DFT results

| Crystal | Space group | Case | Functional | Calculated E$_{gap}$ [eV] | lab value |
|---|---|---|---|---|---|
| orthorhombic BaCu$_2$Se$_2$ | - | (001) slab, 21.3 Å film | HSE12s | 1.7 | BaCu2Se2 (Pnma): optical gap 1.8 eV (roughly, at room temperature, by optical transmission and diffuse reflectance, on a polycrystal) |
| ZrCo$_4$Ge$_6$ | I$\bar{4}$2m, tetragonal | (001) slab, 8.5 Å film | PBEsol | 0.0 | - |
| SrYAgSSe2 | Cmcm | (110) surface, 7.8 Å film | HSE03 | 2.6 | - |
| CrTi$_2$TaN$_4$ | P2/m, monoclinic | - | PBEsol | 0.0 | - |
| Sr$_3$Cu$_2$In$_4$ | C2/m, monoclinic | - | HSE06 | 0.0 | - |
| CaMgP | I4/mmm, tetragonal | (100) slab, 8.2 Å film | HSE06 | 0.3 | - |
| NpO$_2$F$_2$ | R$\bar{3}$m, rhombohedral | - | mBEEF | 0.7 | - |
| YbNiGa | Pnma, orthorhombic | (001) slab, 3.7 Å film | HSE06 | 0.0 | - |
| Sc$_4$Ni$_4$GaSi$_3$ | P2/m, monoclinic | - | HSE06 | 0.0 | - |
| TiP$_2$O$_6$F$_2$ | P$\bar{3}$, trigonal | - | vdW-DF3-opt2 | 3.2 | - |
| cubic CaZrF6 | Fm-3m | (001) surface, 4.3 Å film | HSE06 | 8.1 | - |
| Li$_2$HCl | R$\bar{3}$m, rhombohedral | (11$\bar{2}$0) slab, 5.0 Å film | LDA | 3.2 | - |